crystal	symmetry	case	functional	result	experiment
orthorhombic ordered SrZr0.5Ti0.5O3	Amm2	-	MACE-MPA-0 (machine-learned potential)	lowest zone-centre optic mode frequency (negative when imaginary) 62.39 cm^-1	-
WS2	-	2D form, -1% biaxial strain in its plane	SevenNet-0 (machine-learned potential)	strain-induced change in total energy 3.182 meV/atom; mean normal membrane stress (tension positive) -1.772 N/m	-
rhombohedral ordered LiTa0.5Nb0.5O3	R3	+0.8% biaxial strain in the (0001) plane	PBEsol	hole effective mass m_h* harmonically averaged over directions 2.117 mₑ; strain-induced change in total energy 0.690 meV/atom; average of the two in-plane principal stresses (tension taken as positive) 1.777 GPa	-
HfNbSe4	-	2D form, -0.5% uniaxial strain in its plane, at right angles to a shortest lattice vector	PBEsol+SOC	electron work function 5.01 eV	-
tetragonal ThPd2Si2	I4/mmm	+0.8% biaxial strain in the (001) plane	PBEsol	lowest zone-centre optic mode frequency (negative when imaginary) 95.66 cm^-1	-
InS	-	sheet, -1.6% uniaxial strain in its plane, at right angles to a shortest lattice vector	r2SCAN+D4	ionisation energy 6.66 eV	-
tetragonal HfO2	P42/nmc	+2% uniaxial strain along [001]	GW (G₀W₀@PBE)	calculated VBM–CBM gap 6.11 eV	unstrained HfO2 (P21/c): band gap = 5.9 eV
HfZrSnS6	-	2D form, -1.2% biaxial strain in its plane	HSE06	EA 5.63 eV	-
Co-åkermanite (Ca2CoSi2O7)	-	-	PBE+U	ΔH_f -3.08 eV atom⁻¹	-
CuGaSSe	Cc	+0.75% biaxial strain in the (001) plane	PBE	a-axis lattice constant 7.865 Å; b-axis length 7.868 Å; c-axis length 6.674 Å; mass density 4.839 g/cm3; ⟨d_NN⟩ 2.348 Å; smallest first-neighbour distance of sulfur 2.298 Å	-
orthorhombic MnCoPdNi	Pmm2	-1% biaxial strain in the (001) plane	WC	magnetic moment per atom 1.56 Bohr magnetons per atom	-
trigonal ordered Mg0.25Cd0.25Zn0.5O	P3m1	+1.5% biaxial strain in the (0001) plane	PBEsol	effective mass of electrons 0.14 mₑ	-
trigonal GaVC2	P3m1	+1.2% biaxial strain in the (0001) plane	PBEsol	N(E) within ~0.2 eV of E_F 0.289 states/eV per atom; strain-induced change in total energy 3.579 meV/atom; average of the two in-plane principal stresses (tension taken as positive) 4.202 GPa	-
monoclinic ordered Mg0.5Cd0.5MnO2	Pm	-	MACE-MPA-0 (machine-learned potential)	V/N 14.3 Å³/atom	-
In4GaAlSb6	Pm	-	PET-OMat-S (machine-learned potential)	lowest zone-centre optic mode frequency (negative when imaginary) 22.92 cm^-1	-
rhombohedral YAlN2	R3m	-	PBE	hole effective mass m_h* harmonically averaged over directions 2.275 mₑ; G_Hill 20.95 GPa; Young's modulus E in the Hill approximation 59.57 GPa; elastic tensor component C11 192.2 GPa; elastic tensor component C12 78.69 GPa	-
trigonal ordered Hg0.5Zn0.5S	P3m1	-	LDA	effective mass of electrons 0.07 mₑ	-
3C-SiC	F-43m	-1% biaxial strain in the (111) plane	PBEsol	static dielectric constant 10.3	unstrained SiC (cubic, F-43m): static permittivity = 9.72 (298 K, infrared)
trigonal ordered In0.75Sc0.25N	P3m1	on the lattice of In3AlN4	LAK	hole effective mass m_h* harmonically averaged over directions 0.724 mₑ	-
tetragonal InVSi2S2	P4mm	-	PBE	magnetic moment per atom 0.11 Bohr magnetons per atom	-
tetragonal Sr2ZrRuO6	I4/m	-1.5% biaxial strain in the (001) plane	r2SCAN+rVV10	magnetic moment per atom 0.20 Bohr magnetons per atom	-
tetragonal Mn3Co2Ni	P4/mmm	+0.8% biaxial strain in the (001) plane	PBE	calculated VBM–CBM gap 0.00 eV	-
monoclinic Fe2CoNiB4	Pm	-0.5% biaxial strain in the (100) plane	PBEsol	V/N 7.6 Å³/atom	-
rhombohedral NaAgTa2O6	R3	-	MACE-MPA-0 (machine-learned potential)	lowest zone-centre optic mode frequency (negative when imaginary) 42.02 cm^-1	-